Computed values

compound; space group; experimental value; theory; result
ε-InNi; P6/mmm; -; isotropic Eliashberg theory in PBEsol; isotropic Eliashberg T_c 0.0 K
CoZr2; I4/mcm; volume 18.62 Å³/atom (diffraction); r2SCAN+rVV10; volume per atom 18.4 Å3/atom
NaCuO; I4/mmm; -; HSE06; calculated minimum direct band gap 2.83 eV
ScCuBaS3; Cmcm; -; r2SCAN+rVV10; formation energy -1.92 eV per atom
Tl4OF2; R-3m; -; HSE06; calculated minimum direct band gap 0.12 eV
Sc7CoI12; R-3; -; r2SCAN; net spin moment 0.00 Bohr magnetons per atom
WEuB4; Cmmm; -; r2SCAN; net spin moment 1.01 Bohr magnetons per atom
ζ-Fe2N-type divanadium carbide; -; -; r2SCAN; "net transport spin polarization along the majority-spin direction 0.0 %; smallest unscreened plasma frequency for any polarisation direction 2.06 eV; highest Drude plasma frequency along any direction 2.75 eV; ρλ product 19.8 10⁻¹⁶ Ω m²; (ρλ)_min (best transport axis) 17.1 10⁻¹⁶ Ω m²; ρλ figure of merit along the least favorable axis 27.3 10⁻¹⁶ Ω m²"
CsGeAs3O6; R3m; -; r2SCAN; "m*_DOS,e 0.65 m0; electron effective mass in the lightest direction 0.36 m0; m*_e along the heaviest axis 2.87 m0; splitting between the lowest and next conduction bands at the conduction band minimum 0.91 eV; density of states effective mass of holes m_dh 14.76 m0; minimum eigenvalue of the hole effective-mass tensor 7.17 m0"
VS (vanadium monosulfide); P63/mmc; -; r2SCAN; "largest atomic magnetic moment 2.22 μ_B; μ_0M 0.00 T; energy of the lowest non-ferromagnetic order relative to the ferromagnetic state -353 meV per magnetic atom"
ZnLaCsTe3; Cmcm; -; r2SCAN; high-frequency dielectric constant ε_∞ (r2SCAN) 5.83
CsSbO4H4; C2; -; HSE06; formation energy -1.23 eV per atom